DFT-r2SCAN run on Ca2TiSnPN3 (Pm) finished: E_form = -0.91 eV/atom
mTASK run on Ge5S2SeTe2 (I4mm) finished: electron band mass = 0.18 m0
r²SCAN+SOC run on IrUSb (No. 216) finished: calculated band gap = 0.00 eV
DFT-HSE06 run on Ta2Co2Ag (P4/mbm) (remark: without LO-TO splitting) finished: highest Γ-point phonon frequency = 313 cm^-1
SevenNet-0 (machine-learned potential) run on Ca2LaIr (Cmcm) finished: bulk modulus B = 29 GPa
DFT-HSE06 run on SnGe4C (No. 8), -1% uniaxial strain along [001] finished: calculated band gap = 0.00 eV
mBJ run on anti-La2O3-type Mg3N2, -3% biaxial strain in the (11-20) plane finished: orientationally averaged effective hole mass (harmonic average) = 0.637 m0
DFT-PBEsol run on Cr2GaC MAX phase (P63/mmc), -2% biaxial strain in the (0001) plane finished: average volume per atom = 10.5 A^3/atom
DFT-r2SCAN run on Ti2HfO6 (No. 12) finished: unit cell dimension a = 9.834 Å, cell parameter along the b axis = 3.624 Å, unit-cell parameter c = 6.612 Å, mass density = 5.961 g/cc, mean nearest-neighbour (NN) spacing = 1.892 Å, β (conventional cell) = 118.9 deg
DFT-r2SCAN run on ZrGeO4 (No. 65) finished: calculated Eg^dir = 1.969 eV
DFT-HSE06 run on HgZn3SSe3 (No. 6) finished: E_onset (α = 10 μm⁻¹) = 3.247 eV, reflectivity R(λ = 589 nm) = 21.18 %, n at 589 nm = 2.692, k (589 nm) = 0.179, n at 193 nm = 2.501, k (193 nm) = 1.561
DFT-HSE06 run on YGa6As7 (R3m) finished: calculated Eg^dir = 1.181 eV
DFT-r2SCAN run on HfSiGe2O8 (No. 2), P-1 order with 50% unlike pairs finished: average volume per atom = 9.7 A^3/atom
PET-MAD-S 1.6+D3(BJ) (machine-learned potential) run on orthorhombic I (Cmce) finished: average volume per atom = 40.4 A^3/atom [observed: volume = 41.15 Å³/atom (100 K, diffraction)]
SCAN+rVV10 run on CrSrF6 (No. 225) finished: E_form = -3.27 eV/atom
LAK run on CdAg2SiS3Te (No. 8), +2.4% biaxial strain in the (001) plane finished: electron band mass = 0.19 m0
DFT-PBEsol run on Ag3Au8 (No. 12), +1.5% biaxial strain in the (001) plane finished: average volume per atom = 17.0 A^3/atom
DFT-r2SCAN run on ZrHfN2 (No. 166) finished: mass density = 10.48 g/cc, mean nearest-neighbour (NN) spacing = 2.256 Å, unit cell dimension a = 3.212 Å, unit-cell parameter c = 15.83 Å, minimum distance from Zr to any other atom = 2.318 Å
DFT-r2SCAN run on SrHfF6 (R-3) (remark: doubtful) finished: orientationally averaged effective hole mass (harmonic average) = 6.341 m0
r²SCAN+SOC run on PbAlFe (No. 107) finished: DOS near EF (about ±0.2 eV) = 0.525 states/eV per atom, maximum atom-resolved spin moment = 2.646 μB, magnitude of the largest atomic orbital magnetic moment = 0.080 μB
rVV10 run on Kr (No. 225) finished: average volume per atom = 42.5 A^3/atom
LDA (VWN) run on In3PdIrHf3 (No. 174), +2% biaxial strain in the (11-20) plane finished: DOS near EF (about ±0.2 eV) = 0.401 states/eV per atom
DFT-PBEsol run on ZrNa2SO6 (No. 148) finished: electron band mass = 0.53 m0
DFT-PBEsol run on Ni3Au3Sn2 (Pm) finished: DOS near EF (about ±0.2 eV) = 0.515 states/eV per atom